Computed values

At the r2SCAN level, tetragonal Lu4CuIn3 (P4/mmm) shows an average volume per atom of 23.3 Å3/atom.

According to LDA, hexagonal Zr2Si (dizirconium silicide) (P-62m) (remark: doubtful: it includes the strain energy of another functional's geometry) has a ΔE relative to P4/nmm of -36.11 meV per atom.

When PuPt3 (Pm-3m) is measured, the volume is 17.32 Å³/atom (diffraction). At the SevenNet-l3i5 (machine-learned potential) level, AuCu3-type PuPt3 shows an average volume per atom of 17.8 Å3/atom.

At the r2SCAN level, Sn7Ge5Si2 (Cm) shows a ΔHf of 0.07 eV per atom.

According to optPBE-vdW, Y3MnAl3Ga2 (P-62m) (on the lattice of Y3MnAl3Si2) has a magnetic moment of 0.29 μB per atom.

At the MS-PBEl level, rhombohedral Cd5Hg3Se6Te2 (R3m) (uniaxial strain ε = +1.5% along [1-100]) shows a calculated bandgap of 0.00 eV.

According to r2SCAN, monoclinic Zr5NbC5 (C2/m) (uniaxial strain ε = -0.75% along [001]) has a cell length a of 10.41 angstrom, a lattice parameter b of 4.670 angstrom, a unit-cell parameter c of 6.559 angstrom, a theoretical density of 6.678 g cm⁻³, a mean nearest-neighbour (NN) spacing of 2.270 angstrom and a minimum first-shell distance around C of 2.245 angstrom.

According to r2SCAN, rhombohedral Cd5SSeTe3 (R3m) (R3m chemical order, 21% hetero-pairs) has a ΔHf of -0.61 eV per atom.